DFT results

Calculations on CuRbS3Zr (Cmcm, no. 63) with r2SCAN0 yield a V/N of 22.6 Å³/atom. When BaS (Fm-3m) is measured, the band gap is 3.78 eV. Calculations on rock-salt barium monosulfide (lattice parameters and atomic positions from r2SCAN+rVV10) with r2SCANh yield a calculated energy gap of 3.13 eV. As measured, CaBr2 (Pnnm) has a = 6.584, b = 6.871, c = 4.342 Å (diffraction, on the paper's own axes). Calculations on CaCl2-type calcium dibromide (Pnnm, no. 58) with HSE06 yield an a-axis lattice constant of 6.647 Å, a unit-cell parameter b of 6.956 Å and a cell length c of 4.375 Å. As measured, Al3H3Mn2O14Si3 (P21/m) has a volume of 9.33 Å³/atom (diffraction). With PBE0, we obtain for Al3H3Mn2O14Si3 (P21/m, no. 11) a V/N of 9.1 Å³/atom. With MS2, we obtain for spinel zinc cobaltite a V/N of 9.4 Å³/atom. Calculations on BiO12Pb3V3 (Cc, no. 9) (at the r2SCAN geometry) with HSE06 yield a calculated energy gap of 3.71 eV. When NaMgF3 (Pnma) is measured, the shear modulus is 46.7 GPa (perovskite, 298 K, Voigt-Reuss-Hill average). With HSE06, we obtain for orthorhombic perovskite sodium magnesium trifluoride a shear modulus (isotropic average) of 45.0 GPa, a Young's modulus of a randomly oriented polycrystal of 112 GPa, a Poisson coefficient ν in the isotropic approximation of 0.247, an elastic stiffness coefficient c11 of 140 GPa, an elastic stiffness coefficient c12 of 42.4 GPa and an elastic stiffness coefficient c13 of 50.1 GPa. With HSE06+D3, we obtain for Ba3Dy2P4S16 (Pbcn, no. 60) a formation energy per atom of -1.40 eV per atom.